DFT results

Task: estimate the r²SCAN result for Sn2Ta2S7Se in P3m1, trigonal.
Answer: electronic DOS in a window of about ±0.4 eV centered on the Fermi energy 0.303 states/eV per atom

Task: estimate the LDA result for AuRbCl4 in P21/c, monoclinic.
Answer: formation enthalpy -1.11 eV/atom
Experimentally, AuRbCl4 (C2/c) has a formation enthalpy of -614 kJ/mol (isoperibol solution calorimetry).

Task: estimate the PBEsol result for K2RbCs3P2 in P3m1, trigonal.
Answer: volume 39.4 A^3/atom

Q: What does rVV10 give for C12H16Cl2AuN4O2 in P-1 (-0.8% biaxial strain in the (001) plane)?
A: The volume is 9.9 A^3/atom.